Simulation summary

With DFT (PBE), we obtain for Sn8SiC (No. 44) a heat of formation of 0.38 eV per atom.
With DFT (PBEsol), we obtain for Sc5GaN6 (P-6m2) a lowest zone-center optical phonon frequency (negative if imaginary) of 125.5 cm-1.
Calculations on Pb2ZrSnO6 (P4mm) (-2.4% uniaxial strain along [001]) with DFT (PBEsol) yield a volume of 13.9 Å³/atom.
Calculations on CoNi3 (Cmmm) (+1% biaxial strain in the (001) plane) with MEAM (force field) yield a strain energy per atom of 2.529 meV atom⁻¹ and an average in-plane stress (tensile positive) of 3.644 GPa.
Calculations on CuScPCl (No. 160) (on the lattice of CuScAsCl) with DFT-LDA yield a magnetic moment per atom of 0.00 μB/atom.
Calculations on LiPtGa2 (No. 225) with r2SCAN meta-GGA yield a DOS within ~0.2 eV of E_F of 0.220 states/eV per atom, a Fermi velocity averaged over the Fermi surface of 11.20 10⁵ m/s, a VRH shear modulus G of 36.49 GPa, a Young's modulus E in the Hill approximation of 99.15 GPa, an elastic tensor component C11 of 133.8 GPa and an elastic tensor component C12 of 108.5 GPa.
Calculations on CrFeCoAg (F-43m) (on the lattice of CrFeCoZn) with DFT-LDA (remark: doubtful) yield a DOS within ~0.2 eV of E_F of 1.388 states/eV per atom, a Fermi velocity averaged over the Fermi surface of 2.018 10⁵ m/s and a spin polarization near the Fermi level of -33.01 %.
Calculations on ordered Zr0.25Ti0.75O2 (No. 10) with rigid-ion Morse (force field) (remark: without LO-TO splitting) yield a highest optical phonon frequency at Γ of 906 cm-1.
With HSE06 hybrid DFT, we obtain for Cs2InSbBr6 (No. 225) (-3% biaxial strain in the (111) plane, other dimensions held) a calculated electronic band gap of 0.00 eV.
With DFT (PBEsol), we obtain for WP2 (No. 36) a maximum distance from W to its first-shell neighbors of 2.486 Å.
Calculations on SiPBr (No. 46) (+3% uniaxial strain along [001]) with PBE+D3(BJ) yield a maximum distance from P to its first-shell neighbors of 2.156 Å and a mean transverse normal strain of -1.129 %.
Calculations on Zr3TiN4 (P4/mmm) with DFT-LDA yield a volume of 11.0 Å³/atom.
With r2SCAN meta-GGA, we obtain for ScCu3In2O6 (C2/m) an average electron effective mass of 0.56 m₀.
With DFT (PBEsol), we obtain for anatase TiO2 (No. 141) (at 6 GPa) (remark: without LO-TO splitting) a highest optical phonon frequency at Γ of 643 cm-1. Measurements on TiO2 (anatase, I41/amd) at ambient pressure find a highest zone-centre phonon of 639 cm⁻¹ (powder, Raman).
Calculations on ReO3-type WO3 (+1% biaxial strain in the (001) plane) with AM05 yield a volume of 14.1 Å³/atom. In the lab, unstrained WO3 (P21/c) shows a volume of 13.22 Å³/atom (diffraction).
With DFT (PBE), we obtain for Sr3Hf2ZrO9 (No. 123) a calculated lowest direct band-gap energy E_dir of 3.790 eV.
Calculations on high tridymite (SiO2) (-2.4% uniaxial strain along [11-20]) with LAK yield an average electron effective mass of 0.61 m₀. In the lab, SiO2 (amorphous) shows an electron mass of 0.5 m_e (film, tunnelling effective mass, thermally grown thin oxide, Fowler-Nordheim tunnelling).
Calculations on NiHfO3 (No. 148) with PET-OMat-S (machine-learned potential) yield a lowest zone-center optical phonon frequency (negative if imaginary) of 119.9 cm-1.
Calculations on Fe3Co2Mn (No. 164) (+1.5% biaxial strain in the (0001) plane) with LAK yield a DOS within ~0.2 eV of E_F of 0.574 states/eV per atom, a spin polarization near the Fermi level of -55.84 % and a max. atomic spin moment m_s of 3.123 Bohr magnetons.
Calculations on ordered NbS0.25Se1.75 (No. 156) with r2SCAN+rVV10 (remark: doubtful) yield a DOS within ~0.4 eV of E_F of 0.672 states/eV per atom.
With DFT (PBE), we obtain for BaZrO2I2 (No. 99) (on the lattice of SrZrO2I2) an average electron effective mass of 0.64 m₀.
Calculations on AlBNP (No. 187) with DFT-LDA yield a volume of 15.1 Å³/atom.
Calculations on a sheet of Al5InTe3Se3 with r2SCAN meta-GGA yield a unit-cell edge length a of 3.973 Å, a cell parameter along the b axis of 20.61 Å, an average nearest-neighbor distance of 2.536 Å, a geometric thickness (center to center of the outermost atoms) of 5.234 Å, a shortest Te–X distance (X in the first shell) of 2.639 Å and a maximum distance from Te to its first-shell neighbors of 2.682 Å.
With PET-OMAD-S+D3(BJ) (machine-learned potential), we obtain for ordered Cd0.75Zn0.25Se (No. 4) (+0.5% uniaxial strain along [001]) a volume of 25.8 Å³/atom.
Calculations on CoNiSi2 (No. 31) with DFT (PBEsol) yield a DOS within ~0.2 eV of E_F of 0.337 states/eV per atom.
Calculations on ordered Mo0.5W0.5O3 (No. 99) (+1.5% uniaxial strain along [100]) with DFT (PBEsol) yield a volume of 14.0 Å³/atom.
Calculations on ordered IrGe0.5Si0.5 (No. 31) (-3% uniaxial strain along [100], other dimensions held) with DFT (PBEsol) yield a calculated electronic band gap of 0.00 eV.
With r2SCAN meta-GGA, we obtain for PbSnO3 (No. 221) (at 5 GPa) a volume of 13.1 Å³/atom. Measurements on PbSnO3 (Fd-3m) at ambient pressure find a volume of 15.39 Å³/atom (diffraction).
Calculations on HfTiO4 (P21/m) with DFT (PBE) yield a unit-cell edge length a of 5.330 Å, a cell parameter along the b axis of 3.415 Å, a c of 7.443 Å, a crystal density of 7.327 g cm⁻³, an average nearest-neighbor distance of 1.985 Å and an angle β between the conventional lattice vectors a and c of 103.7 °. As measured, HfTiO4 (Pbcn) has a density of 7.21 g/cm³.
Calculations on ordered Cd0.5Zn0.5F2 (No. 65) (-1% uniaxial strain along [100]) with DFT (PBEsol) yield a volume of 13.4 Å³/atom.
Calculations on RuCuAl (No. 69) with DFT (PBEsol) yield a volume of 13.2 Å³/atom.
With DFT (PBEsol), we obtain for TaFe2 (Fd-3m) (on the lattice of ZrFe2) (remark: doubtful) a DOS within ~0.2 eV of E_F of 1.250 states/eV per atom.